Simulation summary

## Na2SiSe3 (space group C2/m, #12)
HSE results
computed Eg: 2.73 eV

## GdIrGe2 (space group Immm, #71)
r²SCAN results
max. atomic moment: 7.09 Bohr magnetons
saturation magnetization: 0.00 T
abs(P(EF)): 0.0 %
energetic preference for ferromagnetism over the lowest-lying alternative ordering: -6 meV per magnetic atom

## BeGa2O4 (space group Pm, #6)
HSE results
computed minimum direct band gap: 4.24 eV

## CrTiO3 (space group R32, #155)
r2SCAN+rVV10 results
net magnetic moment μ: 0.40 μB/atom

## Na2FeO4 (space group Fd-3m, #227)
GGA-PBE results
max. atomic moment: 1.09 Bohr magnetons
saturation magnetization: 0.00 T
energetic preference for ferromagnetism over the lowest-lying alternative ordering: -60 meV per magnetic atom

## ThRh6As4 (space group P-6m2, #187)
GGA-PBEsol results
density ρ: 11.14 g/cc
total density of states (TDOS) at EF: 0.49 per eV per atom

## KAgBi2Se4 (space group R-3m)
r²SCAN results
ΔEf: -0.62 eV/atom

## Cs2LiBS3 (space group Pc, #7)
GGA-PBE results
cell volume per atom: 37.5 Å³/atom

## ReSeBr3 (space group C2/m, #12)
r2SCAN+rVV10 results
cell volume per atom: 25.2 Å³/atom

## OsNb4N3H2 (space group P-6m2), no spin
r²SCAN results
density ρ: 9.75 g/cc
crystal binding energy relative to isolated atoms: 6.00 eV/atom
total density of states (TDOS) at EF: 0.37 per eV per atom

## CsRbSn2 (space group C2/c)
r²SCAN results
net magnetic moment μ: 0.00 μB/atom

## Ba3CrN3 (space group P63/m, #176)
r²SCAN results
ΔEf: -0.94 eV/atom

## beta-Sn
r²SCAN results
density ρ: 7.15 g/cc
crystal binding energy relative to isolated atoms: 3.13 eV/atom
total density of states (TDOS) at EF: 0.44 per eV per atom
experiment: density 7290 kg/m³ (β (white), 293 K), cohesive energy 3.14 eV per atom (atomisation enthalpy)

## CdPo (space group F-43m, #216)
r2SCAN+rVV10 results
cell volume per atom: 37.7 Å³/atom
experiment: volume 37.01 Å³/atom (diffraction)

## Pt3Ag3In8Al4 (space group P4/mmm, #123)
GGA-PBEsol results
mean linear thermal expansion coefficient at 300 K (full QHA, PBEsol): 16.7 ppm/K
PBEsol thermal expansion mode cancellation ratio −α_neg/α_pos at 300 K: 0.0 %

## Sr2OI2 (space group Ibam, #72)
AFQMC on cohesion (with the RPA's size correction) results
cohesive energy from auxiliary-field quantum Monte Carlo: 4.21 eV/atom
relative correlation contribution to the cohesive energy: 31 %

## Ba3Ge2O7 (space group C2)
HSE results
ΔEf: -2.43 eV/atom

## Y2Pt2Sn (space group P4/mbm), no spin
GGA-PBE results
computed Eg: 0.00 eV

## Ca4MgCdP4 (space group Cm)
HSE results
computed minimum direct band gap: 2.33 eV
density ρ: 2.95 g/cc
E_compound − E_competing phases: 0 meV per atom

## CuPSe4 (space group C2/c, #15)
r²SCAN results
ΔEf: -0.10 eV/atom

## Li2PtH2 (space group Immm, #71)
r²SCAN results
ΔEf: -0.55 eV/atom

## UZrO4Cl2 (space group Amm2)
r2SCAN+rVV10 results
ΔEf: -2.89 eV/atom

## YIr3B2 (space group P6/mmm)
r²SCAN results
computed Eg: 0.00 eV

## Lu2Fe3Co (space group Pmna, #53)
r²SCAN results
computed Eg: 0.00 eV